- Cs1 Hg1 O2 Rb1 in No. 107: SevenNet-l3i5+D3(BJ) (machine-learned potential) mean atomic volume 26.7 Å^3/atom
- Cd2 Mg1 Se1 Te2 in No. 8, at 2 GPa: GW (G₀W₀@r²SCAN) computed min. direct gap 2.347 eV
- Mg1 Pt1 Zn1 in No. 6: DFT-PBEsol (remark: without LO-TO splitting) highest phonon wavenumber at q = 0 (without LO–TO splitting) 316 cm⁻¹
- Mo2 Ni1 W1 in No. 139: DFT-HSE06 (remark: without LO-TO splitting) highest phonon wavenumber at q = 0 (without LO–TO splitting) 212 cm⁻¹
- Y3SbS2 in Immm: DFT-PBEsol bulk modulus 85 GPa
- Cs1 K1 Li2 Se4 Zr1 in No. 3, -3% uniaxial strain along [100], other dimensions held: DFT-PBEsol min. optical phonon freq. at Γ (imag. as negative) 31.36 cm⁻¹, average high-frequency dielectric constant 4.349, n_avg (long-wavelength limit, mean over directions) 2.085
- Al1 As1 Ni1 in No. 216, on the lattice of NiAlP: DFT-r2SCAN net magnetic moment μ 0.00 Bohr magnetons per atom
- TaNO in I41md: DFT-PBEsol computed min. direct gap 1.862 eV; vs expt.: TaNO (C2/m): smallest direct gap = 2.59 eV (powder, optical)
- Pd3Sn in Pmmn: r²SCAN+rVV10 mean density of states in a window of roughly ±0.2 eV centred on E_F 0.354 states/eV per atom
- Cu1 N1 Sr2 Zn1 in No. 123: DFT (LDA) mean density of states in a window of roughly ±0.2 eV centred on E_F 0.675 states/eV per atom
- F4 La1 Tl1 in No. 123: DFT-r2SCAN (remark: without LO-TO splitting) highest phonon wavenumber at q = 0 (without LO–TO splitting) 371 cm⁻¹
- In1 Li1 Te2 in No. 164: GAM (remark: doubtful: the gap is so narrow that the bands may be inverted) directional harmonic mean hole mass ⟨1/m_h*⟩⁻¹ 0.411 m₀